formula	space group	system	method	calculated E_g [eV]	expt.
Ti3Mn2N5	Immm	-	r²SCAN	0.00	-
GaSiO2(BO3)	P-1	-	r²SCAN	5.27	-
VF5	P21	no spin	r²SCAN+U+rVV10	3.27	-
Cr3S4	I41/amd	-	r²SCAN	0.00	-
MgSb2SiTe6	Pm	spin-restricted	r²SCAN+rVV10	0.00	-
InCu3O6	P21/c	-	r²SCAN	0.79	-
Sr3WP4	P63	-	r²SCAN	1.09	-
Sc4YN5	P-3m1	-	r²SCAN	0.14	-
Co2ClF3	C2/m	-	r²SCAN+U+rVV10	2.20	-
c-BN	-	-	HSEsol	5.72	band gap = 6.5 eV (cubic, 300 K)
HfCoS3	P21/m	-	r²SCAN+rVV10	0.87	-
Ru5Mn3Nb	R3	-	r²SCAN	0.00	-
CrFeO3	C2/m	-	HSE	3.57	CrFeO3 (alloy, R-3c): band gap = 1.67 eV (diffuse reflectance at room temperature)
Al2CaS4	P2/c	-	r²SCAN	3.02	Al2CaS4 (Fddd): band gap = 4.83 eV (single crystal, 13 K, optical absorption)
V4C3N	R-3m	-	r²SCAN	0.00	-
GeSb2Se7	P-1	-	r²SCAN+rVV10	0.85	-
V3As2Se3	P21/m	-	HSE06+D3	0.00	-
Mg10Bi2Te7	Cmc21	-	r²SCAN+rVV10	1.75	-
GeBi	P-3m1	-	r²SCAN+rVV10	0.00	-
Co3PdSb4	P63/mmc	-	r²SCAN	0.00	-
WNiCu2S6	P63/mmc	-	r²SCAN+rVV10	0.00	-
InZnSbPo	R3m	-	r²SCAN+rVV10	0.00	-
NiTeO4	P21/c	-	HSE	2.82	-
KAu3GeS4	Pbca	-	r²SCAN	2.25	-
Ni4Fe2N	Cmmm	-	r²SCAN	0.00	-
Cu9PdNi2Mn4	P4/mmm	-	r²SCAN	0.00	-
Be4P2Te	P42/nmc	-	HSE	1.30	-
MgZr(BO3)2	R-3	-	HSE	6.07	-
FeSe	I-4m2	-	r²SCAN	0.42	-
AlBN2	Pmc21	-	r²SCAN	3.06	-
H3O2Fe2As4F25	C2/m	-	r²SCAN+U+rVV10	3.26	-
In2SbSe5	C2/m	-	r²SCAN	0.46	-